Computed values

Al2Ti5C3 MAX phase, Ge_Al defect, 1 out of 8
functional: HSE
density of states within about 0.4 eV of the Fermi level: 0.242 states/eV per atom

Ti2SiMoC4 (P3m1, no. 156), Sb_Si defect (site 1 of 2), 1 out of 6
functional: GGA-PBEsol
density of states within about 0.4 eV of the Fermi level: 0.399 states/eV per atom

TaNi2Te3 (P21/m)
functional: r²SCAN+rVV10
density of states within about 0.4 eV of the Fermi level: 0.521 states/eV per atom

Pt4UB (P6/mmm, no. 191), Cu_Pt defect (next to 2 B), 12.5% Cu-doped
functional: rev-vdW-DF2+SOC
density of states within about 0.4 eV of the Fermi level: 1.191 states/eV per atom
net spin moment of the cell: 3.37 μB
largest spin moment on one atom: 1.611 μB
largest orbital moment on one atom, in size: 2.094 μB

CoPt3 (Pm-3m), Zn substituting for Co, 1 in 8
functional: GGA-PBEsol
density of states within about 0.4 eV of the Fermi level: 1.250 states/eV per atom
spin polarisation near the Fermi level: -41.26 %
largest spin moment on one atom: 1.964 μB

PdPt6Mo (P4/mmm, no. 123)
functional: r²SCAN
density of states within about 0.4 eV of the Fermi level: 0.928 states/eV per atom

Fe2KSe3 (Cmcm, no. 63)
functional: HSE
density of states within about 0.4 eV of the Fermi level: 0.299 states/eV per atom
spin polarisation near the Fermi level: 73.32 %
largest spin moment on one atom: 2.579 μB
measured: ordered moment = 2.1 μB (for Fe, 5 K, neutron powder diffraction)

Zr5Te6 (P-3m1)
functional: vdW-DF3-opt2
density of states within about 0.4 eV of the Fermi level: 0.631 states/eV per atom

A15 PtMo3
functional: r²SCAN
density of states within about 0.4 eV of the Fermi level: 0.930 states/eV per atom
shear modulus (Hill average): 90.72 GPa
Young's modulus (Hill average): 246.0 GPa
elastic constant C11: 519.2 GPa
elastic constant C12: 167.7 GPa
elastic constant C44: 56.32 GPa

LaRu2SiAs (I4mm), neutral Si vacancy, 25-atom cell
functional: r²SCAN+SOC
density of states within about 0.4 eV of the Fermi level: 0.561 states/eV per atom

NbPtPd4 (Cmmm)
functional: mBEEF
density of states within about 0.4 eV of the Fermi level: 0.681 states/eV per atom

Y3MgC (Pm-3m, no. 221), V_Mg (q = 0) defect, supercell of 40 atoms
functional: OFR2
density of states within about 0.4 eV of the Fermi level: 0.924 states/eV per atom